{"formula": "orthorhombic NbSn2", "sg": "Fddd, #70", "xc": "GGA-PBE", "ρ_calc [g/cm3]": 8.013, "mean NN distance [Å]": 2.907, "unit-cell edge length a [Å]": 5.707, "b-axis lattice constant [Å]": 9.932, "unit-cell edge length c [Å]": 19.32, "⟨d⟩ from the Nb site to its 10 NNs [Å]": 2.934, "experimental value": "density 8.08 g/cm³, a = 5.648, b = 9.86, c = 19.127 Å (diffraction, on the paper's own axes)"}
{"formula": "tetragonal Ni9Pt2Mn", "sg": "P4/mmm, #123", "xc": "GGA-PBE", "net magnetic moment μ [μB per atom]": 0.83}
{"formula": "trigonal HfSiC2", "sg": "P3m1, #156", "xc": "GGA-PBE", "remark": "without LO-TO splitting", "highest Γ-point phonon frequency [cm-1]": 803}
{"formula": "orthorhombic Si2CN4", "sg": "Aea2, #41", "case": "+3.6% biaxial strain in the (001) plane", "xc": "PBE+D3(BJ)", "hole effective mass (harmonic mean over directions) [m₀]": 1.596}
{"formula": "InLi3Se2", "sg": "Cmme", "xc": "GGA-PBE", "remark": "doubtful: it includes the strain energy of another functional's geometry", "formation energy [eV/atom]": -0.69}
{"formula": "cubic Mo3Pd", "sg": "Pm-3m, #221", "case": "on the lattice of Mo3Ni", "xc": "GGA-PBEsol", "calculated band gap Eg [eV]": 0.00}
{"formula": "BaGaGeH", "sg": "P3m1", "case": "+4.5% biaxial strain in the (11-20) plane", "xc": "PET-OMat-S (machine-learned potential)", "energy difference ΔE with respect to the unstrained lattice [meV/atom]": 22.53, "mean in-plane stress (negative in compression) [GPa]": 3.298}
{"formula": "Cd2SSe", "sg": "P-4m2", "xc": "AM05", "V/N [Å^3/atom]": 26.7}
{"formula": "orthorhombic ordered In0.6Ga0.4Sb0.8As0.2", "sg": "Imm2, #44", "xc": "GGA-PBE", "calculated band gap Eg [eV]": 0.00}
{"formula": "rhombohedral Mg2Cd4ZnSe7", "sg": "R3m, #160", "case": "+3% uniaxial strain along [0001]", "xc": "GGA-PBE", "calculated minimum direct band gap [eV]": 1.010}
{"formula": "BaSrZr2O6", "sg": "Amm2", "case": "+4.5% shear strain between [010] and [001]", "xc": "optB86b-vdW", "me* [m₀]": 0.66}
{"formula": "GeBiSbS4", "case": "isolated sheet, +1% uniaxial strain in its plane, at right angles to a shortest lattice vector", "xc": "rev-vdW-DF2", "energy difference ΔE with respect to the unstrained lattice [meV/atom]": 0.434, "uniaxial stress (tension positive) [N/m]": 0.829}